DFT results

At the PBE+U level, Li₅Fe₂Ni₃O₁₀ (P1̄) shows a lattice parameter a of 5.059 Å, a lattice parameter b of 5.124 Å and a unit-cell edge length c of 7.759 Å. According to PBEsol, CuInSn₂P₄ (I4̄) has a lattice parameter a of 5.694 Å, a unit-cell edge length c of 11.38 Å, a mass per unit volume of 4.856 g/cm3, an average nearest-neighbor distance ⟨dNN⟩ of 2.372 Å, a distance from copper to the closest atom in its first coordination shell of 2.274 Å and a longest Cu–neighbour distance in the first coordination sphere of 2.274 Å. At the PBEsol level, alpha-cristobalite SiO2 (P41212) shows a lattice parameter a of 5.046 Å, a unit-cell edge length c of 7.036 Å, a mass per unit volume of 2.227 g/cm3, an average nearest-neighbor distance ⟨dNN⟩ of 1.620 Å, a distance from silicon to the closest atom in its first coordination shell of 1.620 Å and a longest Si–neighbour distance in the first coordination sphere of 1.620 Å. As measured, it has a = 4.978, c = 6.948 Å (single crystal, single-crystal X-ray diffraction) and a density of 2.26 g/cm³ (cristobalite, X-ray density, phase in fly ash sintered at 1200 C, X-ray diffraction). At the PBE level, ZrTiN₂ (R3̄m) (-1.2% biaxial strain in the (0001) plane) shows a lattice parameter a of 3.102 Å, a unit-cell edge length c of 15.45 Å, a mass per unit volume of 6.465 g/cm3, an average nearest-neighbor distance ⟨dNN⟩ of 2.181 Å, a distance from zirconium to the closest atom in its first coordination shell of 2.260 Å and a longest Zr–neighbour distance in the first coordination sphere of 2.260 Å. According to PBE, an isolated sheet of TiS₂ has a lattice parameter a of 3.412 Å, an average nearest-neighbor distance ⟨dNN⟩ of 2.429 Å and a vertical distance between the top and bottom atoms of 2.841 Å. At the LDA level, InGaPAs (R3m) (-1.5% biaxial strain in the (0001) plane) shows a lattice parameter a of 3.974 Å, a unit-cell edge length c of 20.13 Å, a mass per unit volume of 5.254 g/cm3, an average nearest-neighbor distance ⟨dNN⟩ of 2.435 Å, a distance from phosphorus to the closest atom in its first coordination shell of 2.403 Å and a longest P–neighbour distance in the first coordination sphere of 2.519 Å. According to PBEsol, Ga₃AlO₆ (Cm) (-1.5% biaxial strain in the (010) plane) has a lattice parameter a of 12.01 Å, a lattice parameter b of 3.053 Å, a unit-cell edge length c of 5.681 Å, a mass per unit volume of 5.447 g/cm3, an average nearest-neighbor distance ⟨dNN⟩ of 1.824 Å and a distance from aluminum to the closest atom in its first coordination shell of 1.765 Å. At the r2SCAN level, Hf₄N₃ (I4/mmm) (-0.5% biaxial strain in the (001) plane) shows a lattice parameter a of 4.493 Å, a unit-cell edge length c of 9.119 Å, a mass per unit volume of 13.64 g/cm3, an average nearest-neighbor distance ⟨dNN⟩ of 2.221 Å, a distance from hafnium to the closest atom in its first coordination shell of 2.187 Å and a longest Hf–neighbour distance in the first coordination sphere of 2.280 Å. According to PBE, BaSrTi₂O₆ (Fm3̄m) has a lattice parameter a of 7.969 Å, a mass per unit volume of 5.468 g/cm3, an average nearest-neighbor distance ⟨dNN⟩ of 2.157 Å, a distance from barium to the closest atom in its first coordination shell of 2.818 Å and a longest Ba–neighbour distance in the first coordination sphere of 2.818 Å. According to rev-vdW-DF2, CrBr3 (R-3) (-1% uniaxial strain along [1-100]) has a lattice parameter a of 6.278 Å, a unit-cell edge length c of 18.25 Å, a mass per unit volume of 4.636 g/cm3, an average nearest-neighbor distance ⟨dNN⟩ of 2.499 Å, a distance from bromine to the closest atom in its first coordination shell of 2.498 Å and a longest Br–neighbour distance in the first coordination sphere of 2.506 Å. In the lab, unstrained CrBr3 (BiI3 type, R-3) shows a = 6.308 Å. In the lab, unstrained CrBr3 (R-3) shows a density of 4.63 g/cm³. At the PBEsol level, ZnSiO3 (Cm) (+1% uniaxial strain along [001]) shows a lattice parameter a of 11.89 Å, a lattice parameter b of 2.806 Å, a unit-cell edge length c of 6.258 Å, a mass per unit volume of 4.727 g/cm3, an average nearest-neighbor distance ⟨dNN⟩ of 1.738 Å and a distance from silicon to the closest atom in its first coordination shell of 1.610 Å. In experiments on unstrained ZnSiO3 (ilmenite, R-3), the density is 5.253 g/cm³ (X-ray density, powder X-ray diffraction). According to r2SCAN, Cs₆CuAgO₂ (P6̄m2) has a lattice parameter a of 8.033 Å, a unit-cell edge length c of 7.183 Å, a mass per unit volume of 4.140 g/cm3, an average nearest-neighbor distance ⟨dNN⟩ of 3.064 Å, a distance from oxygen to the closest atom in its first coordination shell of 2.826 Å and a longest O–neighbour distance in the first coordination sphere of 2.826 Å. According to PBE, GeSiO₄ (P6₃) (-1% biaxial strain in the (0001) plane) has a lattice parameter a of 5.085 Å, a unit-cell edge length c of 8.971 Å, a mass per unit volume of 2.723 g/cm3, an average nearest-neighbor distance ⟨dNN⟩ of 1.644 Å, a distance from oxygen to the closest atom in its first coordination shell of 1.614 Å and a longest O–neighbour distance in the first coordination sphere of 1.749 Å. At the PBEsol level, LiHNb₂O₆ (R3) (at 1.5 GPa) shows a lattice parameter a of 4.833 Å, a unit-cell edge length c of 14.12 Å, a mass per unit volume of 5.055 g/cm3, an average nearest-neighbor distance ⟨dNN⟩ of 1.735 Å, a distance from niobium to the closest atom in its first coordination shell of 1.861 Å and a longest Nb–neighbour distance in the first coordination sphere of 2.049 Å. According to r2SCAN, Ti3Rh5 (Pbam) has a lattice parameter a of 5.374 Å, a lattice parameter b of 10.42 Å, a unit-cell edge length c of 4.111 Å, a mass per unit volume of 9.489 g/cm3, an average nearest-neighbor distance ⟨dNN⟩ of 2.559 Å and a distance from rhodium to the closest atom in its first coordination shell of 2.518 Å. Experimentally, it has a = 5.36, b = 10.42, c = 4.08 Å (diffraction, on the paper's own axes). At the PBE level, ScFeGe (P6̄2m) shows a lattice parameter a of 6.482 Å, a unit-cell edge length c of 3.966 Å, a mass per unit volume of 5.988 g/cm3, an average nearest-neighbor distance ⟨dNN⟩ of 2.583 Å, a distance from iron to the closest atom in its first coordination shell of 2.470 Å and a longest Fe–neighbour distance in the first coordination sphere of 2.574 Å. As measured, it has a = 6.547 Å. According to PBEsol, CuGaO₂ (R3m) (+1% uniaxial strain along [1-100]) has a lattice parameter a of 3.266 Å, a unit-cell edge length c of 15.57 Å, a mass per unit volume of 5.773 g/cm3, an average nearest-neighbor distance ⟨dNN⟩ of 1.898 Å, a distance from copper to the closest atom in its first coordination shell of 1.944 Å and a longest Cu–neighbour distance in the first coordination sphere of 1.958 Å. When unstrained CuGaO2 (R-3m) is measured, the density is 6.034 g/cm³ (X-ray). At the PBE level, Hf3N2 (R3m) (+0.75% biaxial strain in the (0001) plane) shows a lattice parameter a of 3.213 Å, a unit-cell edge length c of 23.70 Å, a mass per unit volume of 13.25 g/cm3, an average nearest-neighbor distance ⟨dNN⟩ of 2.256 Å, a distance from hafnium to the closest atom in its first coordination shell of 2.238 Å and a longest Hf–neighbour distance in the first coordination sphere of 2.326 Å. At the PBE level, MnFeCo₂Pt₂Ni₂ (P4/mmm) (-1.2% biaxial strain in the (001) plane) shows a lattice parameter a of 3.731 Å, a unit-cell edge length c of 14.35 Å, a mass per unit volume of 12.24 g/cm3, an average nearest-neighbor distance ⟨dNN⟩ of 2.522 Å, a distance from manganese to the closest atom in its first coordination shell of 2.532 Å and a longest Mn–neighbour distance in the first coordination sphere of 2.686 Å. According to PBE, an isolated sheet of NbW₂S₅Se (-1.5% uniaxial strain along a shortest lattice vector) has a lattice parameter a of 3.224 Å, a lattice parameter b of 17.08 Å, an average nearest-neighbor distance ⟨dNN⟩ of 2.436 Å, a vertical distance between the top and bottom atoms of 3.307 Å, a distance from sulfur to the closest atom in its first coordination shell of 2.413 Å and a longest S–neighbour distance in the first coordination sphere of 2.488 Å. At the r2SCAN level, In₂PSb (R3m) (-1.5% uniaxial strain along [0001]) shows a lattice parameter a of 4.417 Å, a unit-cell edge length c of 21.38 Å, a mass per unit volume of 5.272 g/cm3, an average nearest-neighbor distance ⟨dNN⟩ of 2.624 Å, a distance from phosphorus to the closest atom in its first coordination shell of 2.543 Å and a longest P–neighbour distance in the first coordination sphere of 2.650 Å. According to PBE, Co8Ge5Si3 (R3) (at 6 GPa) has a lattice parameter a of 6.368 Å, a unit-cell edge length c of 15.70 Å, a mass per unit volume of 8.302 g/cm3, an average nearest-neighbor distance ⟨dNN⟩ of 2.329 Å, a distance from cobalt to the closest atom in its first coordination shell of 2.307 Å and a longest Co–neighbour distance in the first coordination sphere of 2.862 Å. At the PBE level, BiSb (P2₁/m) (-1% uniaxial strain along [001]) shows a lattice parameter a of 4.777 Å, a lattice parameter b of 4.466 Å, a unit-cell edge length c of 6.459 Å, a mass per unit volume of 7.993 g/cm3, an average nearest-neighbor distance ⟨dNN⟩ of 2.992 Å and a distance from bismuth to the closest atom in its first coordination shell of 3.039 Å. Measurements on unstrained BiSb (R-3m) find a density of 8.392 g/cm³ (284.15 K, specific gravity of Bi-Sb alloy). According to PBE, SrPSe3 (P21/c) (+0.75% biaxial strain in the (001) plane) has a lattice parameter a of 7.175 Å, a lattice parameter b of 7.956 Å, a unit-cell edge length c of 11.97 Å, a mass per unit volume of 4.213 g/cm3, an average nearest-neighbor distance ⟨dNN⟩ of 2.411 Å and a distance from strontium to the closest atom in its first coordination shell of 3.211 Å. In the lab, SrPSe3 (P21/c) shows a = 6.963 Å (single crystal, single-crystal X-ray diffraction, on the paper's own axes).